ordered Ge<sub>0.25</sub>Si<sub>0.75</sub> (P-4m2), +3.6% biaxial strain in the (100) plane by DFT-PBE (remark: without LO-TO splitting) -> top optical phonon 460 cm-1; vs expt.: Ge0.25Si0.75 (diamond-type random alloy, Fd-3m): highest zone-centre phonon 502 cm⁻¹ (film, 300 K, Raman scattering)
zinc-blende SiGe (F-43m) by DFT-PBE -> lattice constant a 5.612 Å, density 3.784 g/cm³, mean distance to the nearest neighbour 2.430 Å